Compound, Space group, Case, Theory, Remark, Heat of formation [eV atom⁻¹], experiment
Sr3In2O6, I4/mmm, -, DFT (r2SCAN), -, -2.46, -
KCO2H, #63, -, MACE-MPA-0+D3(BJ) (machine-learned potential), -, -1.48, "formation enthalpy -679.7 kJ/mol (298.15 K, critically evaluated thermochemical data)"
2H-TaS2, P63/mmc, -, MACE-MPA-0 (machine-learned potential), doubtful: it includes the strain energy of another functional's geometry, -1.05, "formation enthalpy -354 kJ/mol, or -1.223 eV/atom (powder, Kubaschewski's thermochemical tables)"
PdZr2Si2, #71, -, DFT (PBEsol), -, -1.02, -
Nb3VS8, P-6m2, -, rVV10, -, -1.11, -
PdNiCo2, #129, -, DFT (LDA), -, 0.06, -
Pd3CaSi2, #191, -, SevenNet-l3i5 (machine-learned potential), -, -0.79, -
CoMo2B2, #71, -, RPA@r²SCAN, -, -0.45, -
Ta2TiGe3C6, P3m1, -, hybrid DFT (HSE06), doubtful: it includes the strain energy of another functional's geometry, 0.22, -
AgAlSeSO8, C2/m, C2/m order with 100% unlike pairs, DFT (PBEsol), -, -1.38, -
RuCo8, #139, -, DFT (PBEsol), -, 0.10, -
ZnLi4Hf, #216, -, hybrid DFT (HSE06), doubtful: it includes the strain energy of another functional's geometry, 0.26, -
YNaSn2S4, P2/m, -, DFT (LDA), -, -1.18, -
NiPtCo2Si4, #38, -, OFR2, doubtful: it includes the strain energy of another functional's geometry, -0.43, -
Ni2Pd4VTa, #21, -, DFT (r2SCAN), -, -0.29, -
Au4Pd, #71, -, rVV10, doubtful: it includes the strain energy of another functional's geometry, -0.02, -